Calculated properties

Compound & Symmetry & System & Method & Remark & Result & observed \\
\hline
CMnN$_2$ & No. 187 & - & HSEsol & - & total magnetic moment per atom 0.00 μB/atom & - \\
Ba2CaF6 & I4/mmm & - & PET-MAD-S 1.6 (machine-learned potential) & - & formation enthalpy -4.13 eV/atom & - \\
Mg3Be2Se4Te & R3m & - & GGA-PBEsol & - & reciprocal of the direction-averaged inverse hole effective mass 0.447 m₀ & - \\
Au4Ga3Sb & I4/mmm & - & PET-OMat-S (machine-learned potential) & - & cell volume per atom 21.1 Å³/atom & - \\
GePt & No. 187 & - & r²SCAN & - & DOS within ~0.2 eV of E$_F$ 0.178 states/eV per atom; average electron speed at the Fermi level 5.226 10⁵ m/s & - \\
Co$_5$Si$_3$U & No. 123 & +2.25% biaxial strain parallel to (001), zero out-of-plane strain & HISS & - & theoretical band-gap energy 0.00 eV & - \\
Co$_2$GaMg$_2$ & No. 71 & - & GGA-PBEsol & - & D$_{calc}$ 5.264 g/cm³; nearest-neighbor distance averaged over all atoms 2.454 Å; cell parameter a 3.840 Å; lattice constant b 4.944 Å; lattice parameter c 7.849 Å; mean distance between the cobalt site and the 10 closest atoms 2.595 Å & - \\
CAuClSe & Cmcm & -1% biaxial strain in the (010) plane & LDA & - & reciprocal of the direction-averaged inverse hole effective mass 1.294 m₀ & - \\
Bi$_2$KO$_6$Sc & No. 146 & ordered R3 structure with 50% unlike-atom pairs & GGA-PBEsol & - & cell volume per atom 14.6 Å³/atom & - \\
Al$_2$CuTi$_2$ & No. 160 & -1% strain applied along the [0001] axis & GGA-PBEsol & - & cell volume per atom 15.4 Å³/atom & - \\
BiCl$_6$MgRb & No. 149 & 4.5 GPa & LDA & - & cell volume per atom 24.8 Å³/atom & - \\
Cl$_5$MnSc & No. 15 & uudd state & PBEsol+U & - & maximum site-projected spin moment 4.405 μB; energy difference ΔE with respect to the FM-initialised solution -1.040 meV per Mn atom & - \\
CsRb3Cu2Sn2 & Pm & +1% biaxial strain in the (010) plane & HSE06 & - & DOS within ~0.2 eV of E$_F$ 0.493 states/eV per atom & - \\
AlN & - & - & HISS & - & theoretical minimum direct band gap 6.768 eV; reciprocal of the direction-averaged inverse hole effective mass 0.694 m₀ & band gap = 6.0 eV (wurtzite, 300 K) \\
PbCd2ZnSe4 & P1 & - & HSE06 & - & theoretical band-gap energy 1.83 eV & - \\
ordered Cd$_{0.25}$Zn$_{0.75}$O & No. 166 & under biaxial strain of +2% in the (0001) plane & GGA-PBEsol & - & median ħω of optical transitions 6.151 eV; strain energy per atom 6.740 meV/atom; avg. in-plane stress (+ = tension) 5.217 GPa & - \\
F$_2$Hf$_2$NbO$_8$V & No. 8 & - & GGA-PBEsol & - & cell volume per atom 16.6 Å³/atom & - \\
GeInP & No. 156 & - & OFR2 & - & DOS within ~0.2 eV of E$_F$ 0.301 states/eV per atom; average electron speed at the Fermi level 9.779 10⁵ m/s; E − E(P63mc) -38.88 meV/atom & - \\
AcFeO6Br & P312 & on the lattice of AcFeO6I & r²SCAN & doubtful: the run may have ended in a false, metastable or unconverged electronic or spin state & DOS within ~0.2 eV of E$_F$ 0.438 states/eV per atom; spin polarization ratio near the Fermi energy -11.35 %; maximum site-projected spin moment 2.594 μB & - \\
ordered Sn$_{0.5625}$Si$_{0.4375}$ & No. 156 & - & HSE06 & doubtful: it includes the strain energy of another functional's geometry & formation enthalpy 0.20 eV/atom & - \\
NaNbO$_6$W & No. 113 & under biaxial strain of +0.5% in the (001) plane & HSE06 & - & lattice strain perpendicular to the (001) planes -0.441 % & - \\
C$_3$HClO$_3$ & No. 14 & - & rVV10 & - & cell volume per atom 13.0 Å³/atom & - \\
RuNiSi & P4/nmm & - & rMS-RPBEl & - & cell volume per atom 12.2 Å³/atom & - \\
ThSi2-type BaGe$_2$ & - & - & GGA-PBEsol & - & cell parameter a 4.732 Å; lattice parameter c 14.64 Å; D$_{calc}$ 5.724 g/cm³; nearest-neighbor distance averaged over all atoms 2.772 Å; minimum distance from Ba to any other atom 3.392 Å & a = 4.755, c = 14.731 Å (diffraction), density = 5.6 g/cm³ (alpha-ThSi2 type, high-pressure phase, measured density) \\
MgN$_2$V & No. 194 & - & PET-OMat-S (machine-learned potential) & - & frequency of the lowest Γ-point optical mode (negative values denote imaginary frequencies) 139.9 cm^-1 & - \\
ordered InP$_{0.5}$As$_{0.5}$ & No. 156 & - & GGA-PBEsol & - & formation enthalpy 0.01 eV/atom & - \\
C$_4$Si$_3$ & No. 12 & lattice fixed to that of Ge$_3$C$_4$ & GGA-PBEsol & - & theoretical band-gap energy 0.92 eV & - \\
InNi$_{12}$Si$_3$ & No. 123 & - & HSE06 & - & formation enthalpy -0.29 eV/atom & - \\
Sn3S4SeTe & P3m1 & - & rev-vdW-DF2 & - & DOS within ~0.2 eV of E$_F$ 0.238 states/eV per atom & - \\
AgAuPd$_2$Sn$_4$ & No. 164 & - & mBEEF & - & DOS within ~0.2 eV of E$_F$ 0.355 states/eV per atom & - \\
CrPt3 & I4/mmm & spins up-down-up-down & GGA-PBEsol & - & DOS within ~0.4 eV of E$_F$ 1.040 states/eV per atom; maximum site-projected spin moment 2.414 μB; magnetic energy difference ΔE vs. the FM-start calculation -92.74 meV per Cr atom & CrPt3 (Pm-3m): ordered moment = 2.88 μB (for Cr, polarized neutron diffraction) \\
PbRu$_2$S$_6$ & No. 162 & - & PBEsol+SOC & - & theoretical band-gap energy 0.00 eV & - \\